* Fe4Pt3Pd2 in C2/m, (001) surface, 7.7 Å film: TM (remark: doubtful: it includes the strain energy of another functional's geometry) surface energy 2.61 J/m2
* rhombohedral ordered AlAs$_{0.6}$Sb$_{0.4}$ (11-20) in R3m, 6.2 Å film: HISS+SOC IP 5.73 eV
* hexagonal AlIrLa (10-10) in P-62m, 12.2 Å film: PBEsol WF 2.61 eV
* MnGaIn in Amm2: MACE-MPA-0 (machine-learned potential) bulk modulus B 66 GPa
* rhombohedral BiC$_{3}$Ti$_{4}$ in R-3m, neutral Ti vacancy defect (VTi) (6-fold site), 32-atom cell: r2SCAN mean radial displacement of the defect's first coordination shell (positive outward) 0.094 angstrom, greatest distance moved by any host atom 0.109 angstrom
* orthorhombic MgTe (magnesium telluride) in Pmmn: LAK (remark: doubtful: it includes the strain energy of another functional's geometry) formation enthalpy -0.89 eV atom⁻¹ [experiment: MgTe (wurtzite (B4), P63mc): formation enthalpy = -208 kJ/mol (298 K)]
* orthorhombic Fe$_{4}$GeSiZr in Cmmm: HSE06 (remark: doubtful) formation enthalpy -0.31 eV atom⁻¹
* monoclinic Mo$_{2}$S$_{2}$Se$_{4}$Ta in Cm: vdW-DF2 (remark: doubtful: it includes the strain energy of another functional's geometry) mixing energy relative to TaMo$_{2}$Se$_{6}$ and TaMo$_{2}$S$_{6}$ in the Cm structure -4.643 meV atom⁻¹
* Y3Cu2In3 in P31m, neutral Cu-on-In antisite, 24-atom cell, from the pure elements: optB88-vdW (remark: doubtful: it includes the strain energy of another functional's geometry) formation energy E$_{f}$ 0.71 eV
* M-type LuTaO4 in C2/c, Li substituting for Ta, 1 in 4: HSE06 calculated width of the largest electronic gap close to E$_{F}$ 2.834 eV, calculated E$_{LUMO}$ − E$_{HOMO}$ 2.445 eV, net spin magnetic moment per cell 4 Bohr magnetons, largest single-site spin moment (m$_{max}$) 0.801 Bohr magnetons
* tetragonal Ag$_{5}$ScY$_{4}$ (110) in P4/mmm, 9.9 Å film: LDA WF 3.57 eV
* CuNiO2, (100) film, about 7 Å thick (on the ordered crystal's own axes), with Ag for the outermost Cu: BEEF-vdW magnetic moment per atom 0.09 μB/atom
* orthorhombic ordered PbS$_{0.5}$Se$_{0.5}$ (100) in Pmn2$_{1}$, 6.4 Å film: r2SCAN calculated minimum vertical band gap 1.294 eV [experiment: bulk PbS0.5Se0.5 (alloy, Fm-3m): band gap = 0.33 eV (300 K)]
* monoclinic CdS$_{5}$SeZn$_{5}$ in Cm, neutral S vacancy defect (VS) (site 1 of 5), 36-atom cell: r2SCAN mean radial displacement of the defect's first coordination shell (positive outward) -0.221 angstrom, greatest distance moved by any host atom 0.966 angstrom
* orthorhombic Se$_{2}$TeY$_{2}$ (100) in Immm, 8.4 Å film: r2SCAN calculated minimum vertical band gap 1.483 eV
* LiCO2 in P21/c, B substituting for C, 1 in 8: PBEsol net spin magnetic moment per cell 1 Bohr magnetons, largest single-site spin moment (m$_{max}$) 0.125 Bohr magnetons